Calculated properties

Task: estimate the r2SCAN+rVV10 result for Ti2O3(SO4) in C2.
Answer: magnetization M 0.0 μB/atom

Task: estimate the r²SCAN result for monoclinic Ga5C4 in No. 14.
Answer: E_form 0.1 eV/atom

Task: estimate the r²SCAN result for triclinic Cu2Be2O5 in No. 1.
Answer: calculated E_g^dir 0.21 eV

Q: What does a photovoltaic cell's simulation (drift-diffusion, with HSE06's gap and AMSET on r2SCAN's bands) give for chalcopyrite LiInTe2 in No. 122 (light: 520, lifetime: 1, gap: HSE06, bands: semilocal)?
A: The monochromatic cell efficiency η at 520 nm is 57.6 %, the open-circuit photovoltage under laser excitation at 520 nm is 1.64 V, the short-circuit current per unit incident power under 520 nm laser illumination is 406 mA/W and the FF (laser, λ = 520 nm) is 86 %.

Task: estimate the r2SCAN+rVV10 result for triclinic Cu2Hg2SnO5 in No. 2.
Answer: atomic volume 14 Å^3/atom

Task: estimate the r2SCAN+U result for trigonal AlV2F9 in No. 164.
Answer: K_0 120 GPa

Task: estimate the r²SCAN result for the (10-13) facet of hexagonal Zr2AlN in No. 194.
Answer: vacuum work function 3.8 eV

Q: What does r²SCAN give for Be3WMo2N6 in P3m1?
A: The E_form is -0.9 eV/atom.

Q: What does r²SCAN give for orthorhombic GaHfN in No. 66?
A: The E_form is -1.2 eV/atom.

Q: What does r²SCAN give for kalininite (ZnCr2S4)?
A: The K_0 is 96 GPa.
Measurements on it find a bulk modulus of 96 GPa (300 K, synchrotron powder XRD in a diamond anvil cell with helium).

Q: What does r²SCAN give for tetragonal InThMo2N5 in No. 123 (remark: the magnetic order is undecided)?
A: The magnetization M is 0.0 μB/atom.

Q: What does r²SCAN give for YGa3Ge in C2/m?
A: The atomic volume is 21 Å^3/atom.